With r²SCAN+D4, we obtain for Rb₂Ra₂O₃ in C2/m, #12 a volume per atom of 26.9 Å³ per atom.

Calculations on SnPbCl₄ in P1̄, #2 with SevenNet-l3i5 (machine-learned potential) yield a volume per atom of 31.0 Å³ per atom.

Calculations on PtPd₆Ag in Fm3̄m, #225 with DFT (r2SCAN) yield a volume per atom of 15.2 Å³ per atom.

With DFT (r2SCAN), we obtain for Al₅Sb₃As₂ in Cm, #8 (+1.5% (001) biaxial strain) a volume per atom of 27.2 Å³ per atom.

With DFT (r2SCAN), we obtain for MgZn₃Si₂S₈ in R3̄m, #166 a volume per atom of 18.1 Å³ per atom.

Calculations on SrNiGaGe₂ in I4mm, #107 with r²SCAN+rVV10 yield a volume per atom of 18.8 Å³ per atom.

With MS2, we obtain for Mg2SeTe in P4/mmm a volume per atom of 23.3 Å³ per atom.

Calculations on AgIn₃ in P4/mmm, #123 with HSEsol+SOC yield a volume per atom of 22.3 Å³ per atom.

As measured, Cu2HfTe3 (C2/m) has a volume of 24.42 Å³/atom (diffraction). Calculations on Cu₂HfTe₃ in P2₁/m, #11 with DFT (r2SCAN) yield a volume per atom of 25.5 Å³ per atom.

Calculations on Ir₂PtNiAl₂ in P4mm, #99 with DFT (LDA) yield a volume per atom of 13.0 Å³ per atom.

Calculations on In₂ICl in C2/m, #12 with DFT-PBEsol yield a volume per atom of 37.0 Å³ per atom.

Calculations on HfVNi2Ge4 in P4mm with DFT-PBEsol yield a volume per atom of 14.4 Å³ per atom.